Computed values

TlBS3 (space group P2_1/c) by r2SCAN -> mean atomic volume 22.1 Å³/atom [observed: volume = 21.44 Å³/atom (diffraction)]
TiV4W (space group F-43m) by r2SCAN -> mean atomic volume 14.3 Å³/atom
TiSn2O4 (space group P4_2/mbc) by HSE06 -> mean atomic volume 15.4 Å³/atom
Sn3Se4 (space group Pbam) by r2SCAN -> mean atomic volume 30.8 Å³/atom
BeCdSi2P4 (space group I-4) by HSE06 -> mean atomic volume 18.9 Å³/atom
GePo2O6 (space group P21/c) by r2SCAN -> mean atomic volume 14.5 Å³/atom
chromium gallium carbide MAX phase (space group P6_3/mmc) by LDA -> mean atomic volume 10.5 Å³/atom
Zr4BN3 (space group R-3m) by r2SCAN -> mean atomic volume 12.7 Å³/atom
Sr2NiIr2 (space group Immm) by r2SCAN -> mean atomic volume 21.8 Å³/atom
Ba4Sb2O (space group I4mm) by r²SCAN+rVV10 -> mean atomic volume 36.0 Å³/atom [observed: Ba4Sb2O (I4/mmm): volume = 33.55 Å³/atom (diffraction)]
Al5Si (space group P4/mmm) by r2SCAN -> mean atomic volume 15.5 Å³/atom
Ho4Ir3 (space group R-3m) by r²SCAN+D4 -> mean atomic volume 21.6 Å³/atom
BaPb3Te4 (space group R-3m) by r²SCAN+rVV10 -> mean atomic volume 36.4 Å³/atom
thortveitite-type cadmium pyroarsenate (space group C2/m) by r2SCAN -> mean atomic volume 13.8 Å³/atom [observed: volume = 13.55 Å³/atom (293 K, diffraction)]
Gd5Te7 (space group C2/m) by r2SCAN -> mean atomic volume 33.2 Å³/atom
Sb2OS2 (space group P-1) by HSE06+D3 -> mean atomic volume 20.7 Å³/atom [observed: volume = 21.36 Å³/atom (diffraction)]